crystal & symmetry & system & expt. & functional & result \\
\hline
hexagonal close-packed osmium & - & +0.8% biaxial strain in the (0001) plane & - & optB86b-vdW & average DOS within approximately ±0.2 eV of the Fermi level 0.621 states/eV per atom; mean Fermi velocity ⟨v$_F$⟩ 7.696 10⁵ m/s; orientationally averaged unscreened plasma frequency 8.309 eV; ab-plane unscreened plasma frequency 7.772 eV; ħω_p,c 9.290 eV; direction-averaged resistivity scaling figure of merit (ρ$_{0λ}$) 5.612 10⁻¹⁶ Ω m² \\
Hg$_3$PbF$_8$ & Pm$\bar{3}$m & - & - & LDA & average volume per atom 14.1 A^3/atom \\
Zr$_3$InN$_4$ & Pm$\bar{3}$m & - & - & PBE & calculated bandgap energy 0.00 eV \\
6H-silicon carbide & - & +0.8% biaxial strain in the (11-20) plane & unstrained SiC (6H, P63mc): band gap = 3.0 eV (298 K) & HSE06@PBE & calculated bandgap energy 2.87 eV \\
HfTa3Al2C2 & P3m1 & - & - & PBEsol & ρ(300 K) 21.1 μΩ-cm \\
Ti2Cd & I4/mmm & +0.8% biaxial strain in the (001) plane & - & PBEsol & ρ(300 K) 40.0 μΩ-cm \\
rock-salt lead selenide & Fm$\bar{3}$m & - & volume = 28.67 Å³/atom (298 K, diffraction) & PBEsol & average volume per atom 28.4 A^3/atom \\
B2 ScRu & Pm$\bar{3}$m & - & Young's modulus = 155 GPa (B2) & LDA & average DOS within approximately ±0.2 eV of the Fermi level 0.852 states/eV per atom; mean Fermi velocity ⟨v$_F$⟩ 5.503 10⁵ m/s; shear modulus (VRH average) 59.81 GPa; polycrystalline Young's modulus (Hill) 160.4 GPa; elastic constant C$_{11}$ 277.1 GPa; elastic constant C$_{12}$ 113.3 GPa \\
Na4Cl3F & Pm-3m & - & - & WC & calculated bandgap energy 5.06 eV \\
B2 LuZn & - & - & - & PBEsol & average DOS within approximately ±0.2 eV of the Fermi level 0.855 states/eV per atom; mean Fermi velocity ⟨v$_F$⟩ 4.046 10⁵ m/s; shear modulus (VRH average) 41.88 GPa; polycrystalline Young's modulus (Hill) 106.0 GPa; elastic constant C$_{11}$ 108.7 GPa; elastic constant C$_{12}$ 58.43 GPa \\
Cr3Si-type Nb$_3$Rh & - & - & - & r²SCAN & λ$_{ep}$ 0.415; electron mean free path (EMFP) at 300 K 5.107 nm \\
AlB2-type molybdenum diboride & - & - & - & PBEsol & elastic constant C$_{33}$ 413.4 GPa; elastic constant C$_{44}$ 156.7 GPa; ω$_{max}$(Γ) of the simulation cell 850.2 1/cm; ν$_{VRH}$ 0.279; longitudinal wave speed c$_L$ in a polycrystal 8.476 km s⁻¹; polycrystalline shear wave velocity 4.690 km s⁻¹ \\
wurtzite zinc sulfide & P6$_3$mc & - & volume = 19.81 Å³/atom (diffraction) & Stillinger-Weber (force field) & average volume per atom 19.7 A^3/atom \\
ordered Hf$_{0.5}$Zr$_{0.5}$B & P4/mmm & - & - & PBE & average volume per atom 14.4 A^3/atom \\
Ca$_4$SO$_3$ & Pm$\bar{3}$m & - & - & PBEsol & average volume per atom 16.2 A^3/atom \\
boron nitride (BN) & F$\bar{4}$3m & -1.5% uniaxial strain along [110] & unstrained BN (zincblende, F-43m): thermal conductivity = 7.4 W/(cm K) & PBEsol & lowest zone-centre optic mode frequency (negative when imaginary) 1044 1/cm; direction-averaged lattice contribution to the thermal conductivity at 300 K 911.8 W/(m K); average lattice thermal conductivity of the isotopically pure crystal at 300 K 1898 W/(m K) \\
LaLiSi & P6$_3$/mmc & - & - & PET-OMAD-S (machine-learned potential) & bulk modulus K 53 GPa \\
zinc germanium nitride (ZnGeN$_2$) & R$\bar{3}$m & - & - & mBJ & hole conductivity effective mass (directional harmonic mean) 0.713 m_e \\
Cd$_3$PbF$_8$ & Pm$\bar{3}$m & - & - & PBEsol & average volume per atom 14.0 A^3/atom \\
lithium (Li) & Fm$\bar{3}$m & +3.6% biaxial strain in the (110) plane & - & MEAM (force field) & elastic strain energy 4.414 meV/atom; mean in-plane stress (negative in compression) 0.897 GPa \\
mercury (Hg) & P6/mmm & - & Hg (P21/c): volume = 45.13 Å³/atom (diffraction) & PBEsol & average volume per atom 24.3 A^3/atom \\
zinc oxide (ZnO) & - & -2.25% biaxial strain in the (0001) plane, other dimensions held & unstrained ZnO (P63mc): band gap = 3.2 eV (bulk) & GLLB-SC & calculated min. direct gap 2.374 eV \\
HfSiC$_2$ & P3m1 & - & - & PBE & elastic constant C$_{13}$ 120.8 GPa; elastic constant C$_{33}$ 238.1 GPa; elastic constant C$_{44}$ 46.56 GPa; ν$_{VRH}$ 0.325; longitudinal wave speed c$_L$ in a polycrystal 5.864 km s⁻¹; polycrystalline shear wave velocity 2.988 km s⁻¹ \\
L12 YPt$_3$ & - & -1% biaxial strain in the (001) plane & - & PBEsol & ρ(300 K) 13.9 μΩ-cm \\
shandite-type Ni$_3$Sn$_2$S$_2$ & - & - & volume = 16.25 Å³/atom (diffraction) & PBEsol & average volume per atom 15.8 A^3/atom \\
Cd$_2$ZnS$_3$ & P3m1 & - & - & PBE & average volume per atom 23.9 A^3/atom \\
beta-cesium chloride & - & - & volume = 43.24 Å³/atom (diffraction) & PBE & average volume per atom 45.2 A^3/atom \\
CSi$_3$ & P3m1 & - & - & PBEsol & polycrystalline shear wave velocity 4.452 km s⁻¹; elastic Debye temperature θ$_D$ 605.9 K \\
magnesium silicide (Mg$_2$Si) & Fm$\bar{3}$m & -0.75% uniaxial strain along [110] & - & PBE & elastic strain energy 0.429 meV/atom; uniaxial stress σ (positive in tension) -0.814 GPa \\
scandium dihydride (ScH$_2$) & Fm$\bar{3}$m & on the lattice of TiH2 & - & PBEsol & λ$_{ep}$ 0.234; electron mean free path (EMFP) at 300 K 23.77 nm \\
ordered Ga$_{0.5}$Al$_{0.5}$P & P3m1 & at 2 GPa & - & PBEsol & relative change in volume ΔV/V$_0$ -2.197 % \\
Mo3Ni & Pm-3m & - & - & PBEsol & a-axis lattice constant 3.831 Å; mass per unit volume 10.24 g/cm³; mean distance to the closest neighbouring atom 2.709 Å \\